Q: What does HSE12+SOC give for trigonal GaIn5N6 in P31m?
A: The computed minimum direct band gap is 1.370 eV.

Q: What does HSE06 hybrid DFT give for rhombohedral ordered Mg0.2Cd0.2Zn0.6S in R3m (-1% uniaxial strain along [1-100])?
A: The computed minimum direct band gap is 2.859 eV.

Task: estimate the r2SCAN meta-GGA result for orthorhombic ordered Sn0.5Si0.5O2 in Cmmm (+2% uniaxial strain along [001], other dimensions held).
Answer: computed minimum direct band gap 2.721 eV

Q: What does DFT (PBEsol) give for tetragonal ZnO (zinc monoxide) in I4/m?
A: The computed minimum direct band gap is 1.084 eV.
When ZnO (P63mc) is measured, the band gap is 3.2 eV (300 K).

Task: estimate the ωB97X result for rhombohedral PbBi2CdO6 in R3.
Answer: computed minimum direct band gap 7.767 eV

Task: estimate the DD-PBE0+SOC result for SrBiSe3 in C2/m.
Answer: computed minimum direct band gap 1.156 eV

Q: What does RS-DDH give for wurtzite Si0.5Ge0.5 in P63mc?
A: The computed minimum direct band gap is 0.914 eV.

Task: estimate the LAK result for orthorhombic PbLi2Se3 in Imm2.
Answer: computed minimum direct band gap 0.955 eV

Q: What does HSE06 hybrid DFT give for cubic ordered Mg0.25Zn0.75S in P-43m?
A: The computed minimum direct band gap is 3.522 eV.
Experimentally, Mg0.25Zn0.75S (alloy, P63mc) has a band gap of 3.95 eV (film, 300 K, optical transmission).

Q: What does HSE06 hybrid DFT give for monoclinic CuAuRb2Se2 in C2/m?
A: The computed minimum direct band gap is 2.389 eV.

Q: What does r²SCAN+rVV10 give for NbPO5 in P4/nmm (on the lattice of NbAsO5)?
A: The computed minimum direct band gap is 3.825 eV.

Q: What does GW (G0W0 from HSE06) give for MgAgAs-type PtTiGe (-0.75% uniaxial strain along [110])?
A: The computed minimum direct band gap is 2.348 eV.

Q: What does HSE06 hybrid DFT give for orthorhombic MgCaSrPAs in Cmc21 (at 0.5 GPa)?
A: The computed minimum direct band gap is 2.007 eV.

Q: What does HSE06 hybrid DFT give for triclinic AgTeO in P1 (-3% biaxial strain in the (001) plane, other dimensions held)?
A: The computed minimum direct band gap is 1.587 eV.

Q: What does HISS give for chalcopyrite magnesium germanium diphosphide (+1.6% uniaxial strain along [001])?
A: The computed minimum direct band gap is 2.501 eV.
Measurements on unstrained MgGeP2 (sphalerite, F-43m) find a band gap of 2.0 eV.

Q: What does WC give for TaNO in C2/m (-1.5% uniaxial strain along [001])?
A: The computed minimum direct band gap is 2.347 eV.
Measurements on unstrained TaNO (C2/m) find a smallest direct gap of 2.59 eV (powder, optical).